DFT results

According to r²SCAN, RhSi (rhodium monosilicide) (P2_1/c, no. 14) (biaxially strained by -1% in the (100) plane) (remark: doubtful) has a density of states within about 0.2 eV of the Fermi level of 0.071 states/eV per atom.

According to LDA, A15 V3Ge (Pm-3n) (-3% biaxial strain in the (001) plane) has a density of states within about 0.2 eV of the Fermi level of 1.072 states/eV per atom and a mean in-plane stress, positive in tension of -10.57 GPa.

According to PBE, MoC (molybdenum monocarbide) (P6_3/mmc, no. 194) has a density of states within about 0.2 eV of the Fermi level of 0.376 states/eV per atom and a mean Fermi velocity of 3.804 10⁵ m/s.

According to r²SCAN, CoCuGe2 (Pmn21) (+1% biaxial strain in the (100) plane) has a density of states within about 0.2 eV of the Fermi level of 0.373 states/eV per atom.

At the PBEsol level, CoNiSi4 (R-3m, no. 166) (external pressure of 1.5 GPa) shows a density of states within about 0.2 eV of the Fermi level of 0.177 states/eV per atom.

According to PW91, TiHfSiGe (Pm, no. 6) has a density of states within about 0.2 eV of the Fermi level of 0.338 states/eV per atom.

At the MS2 level, In3YN4 (Pmmm, no. 47) (remark: doubtful) shows a density of states within about 0.2 eV of the Fermi level of 0.008 states/eV per atom.

According to PBEsol, W3Ta2C2N3 (P3m1, no. 156) (biaxially strained by +1% in the (0001) plane) has a density of states within about 0.2 eV of the Fermi level of 0.167 states/eV per atom, an energy relative to the unstrained cell of 5.249 meV/atom and a mean in-plane stress, positive in tension of 8.161 GPa.

At the PBEsol level, NiIrW2 (Pmmm, no. 47) shows a density of states within about 0.2 eV of the Fermi level of 0.702 states/eV per atom and a mean Fermi velocity of 3.956 10⁵ m/s.

At the r²SCAN level, Co5IrNb2 (Amm2, no. 38) shows a density of states within about 0.2 eV of the Fermi level of 0.790 states/eV per atom.

At the PBE level, BiGaPd3S2 (R-3m, no. 166) (biaxially strained by +3% in the (10-10) plane) shows a density of states within about 0.2 eV of the Fermi level of 0.428 states/eV per atom, an energy relative to the unstrained cell of 7.557 meV/atom and a mean in-plane stress, positive in tension of 2.072 GPa.

At the PBEsol level, an atomically thin sheet of CrSbS3 (chromium antimony trisulfide) (biaxial strain ε∥ = -2.4%) shows a density of states within about 0.2 eV of the Fermi level of 0.379 states/eV per atom, a spin polarisation near the Fermi level of 70.02 %, a largest spin moment on one atom of 2.672 μB, an energy relative to the unstrained cell of 7.431 meV/atom and a mean in-plane stress, positive in tension of -1.915 N/m.

According to RPBE, Al4Ba (I4/mmm, no. 139) has a density of states within about 0.2 eV of the Fermi level of 0.266 states/eV per atom.

At the r²SCAN level, Hg2Th (P6_3/mmc, no. 194) (biaxially strained by -3.6% in the (10-10) plane) shows a density of states within about 0.2 eV of the Fermi level of 0.467 states/eV per atom, an energy relative to the unstrained cell of 27.10 meV/atom and a mean in-plane stress, positive in tension of -4.406 GPa.

At the AM05 level, CuSbTe2 (copper antimony ditelluride) (R3m, no. 160) shows a density of states within about 0.2 eV of the Fermi level of 0.426 states/eV per atom and a mean Fermi velocity of 3.963 10⁵ m/s.

At the PBEsol level, rock-salt niobium(IV) carbide (Fm-3m, no. 225) shows a density of states within about 0.2 eV of the Fermi level of 0.360 states/eV per atom and a mean Fermi velocity of 8.200 10⁵ m/s.

According to PBEsol, Pd2PtTiSi4 (Pm, no. 6) (+6.75% shear deformation between [010] and [001]) has a density of states within about 0.2 eV of the Fermi level of 0.493 states/eV per atom, an energy relative to the unstrained cell of 15.19 meV/atom and a shear stress of 4.793 GPa.

At the PBE level, PbGeSe3 (P3m1, no. 156) shows a density of states within about 0.2 eV of the Fermi level of 0.425 states/eV per atom.

According to LDA, Ge2SbGaTe5 (P3m1, no. 156) (biaxially strained by -1.5% in the (0001) plane) (remark: doubtful) has a density of states within about 0.2 eV of the Fermi level of 0.329 states/eV per atom and an energy relative to the unstrained cell of 3.130 meV/atom.

At the LDA level, AlBSb2 (P-3m1) shows a density of states within about 0.2 eV of the Fermi level of 0.395 states/eV per atom.

According to PBEsol, Sn3AgAu (C2, no. 5) (+2.4% shear deformation between [001] and [010]) has a density of states within about 0.2 eV of the Fermi level of 0.374 states/eV per atom, an energy relative to the unstrained cell of 0.683 meV/atom and a shear stress of 0.401 GPa.

According to rVV10, V2AlC MAX phase (P63/mmc) has a density of states within about 0.2 eV of the Fermi level of 0.584 states/eV per atom.

According to PBEsol, AgCu2Sn (Pmn21) has a density of states within about 0.2 eV of the Fermi level of 0.286 states/eV per atom.

At the r²SCAN level, InCd2SbO2 (I4/mmm, no. 139) (external pressure of 5 GPa) shows a density of states within about 0.2 eV of the Fermi level of 0.100 states/eV per atom.

According to WC, Pt2RhTe6 (C2/m, no. 12) has a density of states within about 0.2 eV of the Fermi level of 0.250 states/eV per atom.

As measured, FeNi (alloy, Fm-3m) has an ordered moment of 2.6 μB (for Fe, neutron diffuse scattering). According to r²SCAN, tetrataenite (FeNi) has a density of states within about 0.2 eV of the Fermi level of 0.593 states/eV per atom, a mean Fermi velocity of 5.315 10⁵ m/s, a spin polarisation near the Fermi level of -56.59 % and a largest spin moment on one atom of 2.912 μB.

According to rSCAN, LiGaNb2O6 (Pmm2) (at 8 GPa) has a density of states within about 0.2 eV of the Fermi level of 0.398 states/eV per atom.

According to revTPSS, W (wolfram) (Fm-3m, no. 225) has a density of states within about 0.2 eV of the Fermi level of 1.258 states/eV per atom and a mean Fermi velocity of 4.842 10⁵ m/s.

At the LDA level, SnMnNa2Te4 (Cm, no. 8) (+3.6% shear deformation between [010] and [100]) shows a density of states within about 0.2 eV of the Fermi level of 0.448 states/eV per atom, a spin polarisation near the Fermi level of 31.48 % and a largest spin moment on one atom of 4.133 μB.

At the WC level, RuMoN2 (P6_3/mmc, no. 194) shows a density of states within about 0.2 eV of the Fermi level of 0.705 states/eV per atom.

According to PBE, Mo3C2 (P6_3/mmc, no. 194) (external pressure of 8 GPa) has a density of states within about 0.2 eV of the Fermi level of 0.566 states/eV per atom.

At the WC level, Al3Ag (Pm-3m, no. 221) shows a density of states within about 0.2 eV of the Fermi level of 0.343 states/eV per atom, a mean Fermi velocity of 13.02 10⁵ m/s and an energy relative to the P-1 structure of 46.92 meV/atom.